DFT results

Al2Cl5F (space group I4/mmm); r²SCAN (remark: doubtful: the cell and its end members may not have kept one structure); mixing energy relative to AlF3 and AlCl3 in the Pm-3m structure: 72.94 meV/atom
C5HfMo2Ta2 (space group C2/m); MACE-MPA-0 (machine-learned potential); lowest optical phonon frequency at Γ (imaginary shown as negative): 67.94 cm⁻¹
eta-AuSn4 (space group Ccce), Pt_Au, doped with 25% platinum; r²SCAN; mean density of states in a window of roughly ±0.4 eV centred on EF: 0.374 states/eV per atom
(100)-oriented CSi5 surface (space group I-4m2), slab thickness 7.1 Å, H-passivated; GGA-PBEsol; VBM depth below vacuum: 4.0 eV
(010)-oriented MoNbW2 surface (space group Cmm2), d_slab = 9.0 Å; GGA-PBE; mean density of states in a window of roughly ±0.2 eV centred on EF: 0.778 states/eV per atom
InSbTe3 (space group R3m), free-standing 2D crystal, 1 layer thick; PBE+D3(BJ) (remark: doubtful); electron affinity: 4.5 eV
C14 ZrAl2 (space group P63/mmc); PET-MAD-S 1.6 (machine-learned potential); atomic volume: 17 A^3/atom
PtSSe, free-standing 2D crystal; GGA-PBE; VBM depth below vacuum: 5.9 eV
ordered MoS1.5Se0.5 (space group Pm), free-standing 2D crystal, 1 layer thick; r²SCAN; calculated Eg (direct): 1.728 eV
(11-20)-oriented AlNaSSe surface (space group R3m), d_slab = 5.4 Å; PBE0@PBE; calculated Eg (direct): 3.417 eV
GeCu2O4 (space group Fddd); GGA-PBEsol; largest single-site spin moment (m_max): 0.533 μ_B; vs observed: GeCu2O4 (I41/amd): ordered moment = 0.89 μB (for Cu, roughly, at 2 K, by neutron diffraction, on a powder)
InLa2Ni2 (space group P4/mbm), Vac_Ni[0], 30-atom supercell, elemental reference states; GGA-PBEsol; formation energy: 0.4 eV
InAlO3 (space group Cc), (010) surface, 12.3 Å film; GGA-PBE; VBM depth below vacuum: 6.5 eV
cadmium telluride, Al_Cd, 1 of 16 replaced; GGA-PBEsol; calculated largest energy gap near the Fermi level: 0.633 eV; calculated HOMO-LUMO gap: 0.000 eV; vs observed: undoped CdTe (zinc blende, F-43m): band gap = 1.5 eV
YSc2In2N5 (space group R3m), Ti substituting for Y, 1 in 4; GGA-PBE; lattice parameter a: 3.300 Å; cell length c: 39.76 Å; average nearest-neighbor distance at the 6-coordinate dopant site: 2.237 Å; per-atom volume change ΔV/V0: -1.864 %
TaVN2 (space group P-6m2); GGA-PBEsol; compression modulus: 356 GPa
PtPdGe2 (space group P21/m), (010) surface, 3.6 Å film; GGA-PBEsol; electron work function: 4.9 eV
ordered Zr0.25Ti0.75Si (space group Pmmm); GGA-PBEsol; atomic volume: 15 A^3/atom
CaCuP (space group P6_3/mmc), Au_Cu, 1 of 8 replaced; r²SCAN (remark: doubtful: the average over energy may be far from the value at the Fermi level itself, and can even change the other way); mean density of states in a window of roughly ±0.4 eV centred on EF: 0.171 states/eV per atom
Co2HfSi2 (space group I4/mmm), neutral Co-on-Hf antisite, 25-atom cell, from the pure elements; SevenNet-l3i5 (machine-learned potential); formation energy: 3.2 eV
zinc-blende GaN (space group F-43m), (110) surface, 6.4 Å film; r²SCAN+SOC (remark: doubtful: it includes the strain energy of another functional's geometry); surface formation energy: 2.0 J m-2
(11-20)-oriented α-germanium telluride surface, d_slab = 16.9 Å; HSE06@PBE; VBM depth below vacuum: 5.0 eV
As3Br3Sb4 (space group P-1); PBE+D3(BJ); lattice parameter a: 4.036 Å; unit-cell parameter b: 7.314 Å; cell length c: 9.648 Å
(100)-oriented ordered PbS0.4Se0.6 surface (space group I4/mmm), d_slab = 6.4 Å; GGA-PBE; electron work function: 4.2 eV